When CdMnIn4S8 [R3m] is calculated with r2SCAN+rVV10, the net magnetic moment is 0.00 μB per atom. When tetragonal NaLi3Cl4 [I-42m] is calculated with r2SCANh, the computed band gap is 6.94 eV. We ran HSE06 on orthorhombic PbMoSe3 [Pma2] and found that its computed band gap is 0.93 eV. When hexagonal Ti5Sb3 [P63/mcm] is calculated with PBEsol (remark: the magnetic order is undecided), the largest atomic moment is 0.17 μB, the magnetisation is 0.06 T, the size of the spin polarisation at Fermi level is 13 % and the lead of parallel spins over the best other order is 1 meV per magnetic atom. We ran r2SCAN+rVV10 on orthorhombic KGd2CuSe4 [Cmcm] and found that its volume is 25.7 Å³ per atom. When hexagonal Co3Si [P63/mmc] (double counting: fixed, kelvin: 600) is calculated with PBEsol+DMFT at 600 K with a fixed double counting, paramagnetic, the paramagnet's gap by DMFT is 0.0 eV, the mass enhancement by DMFT is 1.7, the electronic heat capacity coefficient γ by DMFT, per formula unit is 22.9 mJ/(mol K²), the paramagnet's largest lasting local moment along one axis by DMFT is 0.4 μB and the largest instantaneous local moment along one axis by DMFT is 1.46 μB. When Co3Si (phase not stated) is measured, the band gap is 0 eV (metallic, no gap). We ran r2SCAN+rVV10 on monoclinic K2PdBr4 [C2/m] and found that its volume is 31.9 Å³ per atom. In experiments on K2PdBr4 (P4/mmm), the volume is 33.79 Å³/atom (diffraction). We ran r2SCAN+rVV10 on rhombohedral Cr2CF2 [R3m] and found that its formation energy is -1.55 eV per atom. When L21 Pd2TiIn is calculated with PBE, the density is 9.27 g/cm³, the cohesive energy is 4.32 eV/atom and the states at Fermi level is 0.92 per eV per atom. We ran PBE on orthorhombic LaPdIn2 [Cmcm] and found that its computed band gap is 0.00 eV. When orthorhombic Rb2VOF5 [Imm2] is calculated with HSE06, the computed band gap is 4.99 eV. When KMgBi [P4/nmm] is calculated with HSEsol, the volume is 32.8 Å³ per atom.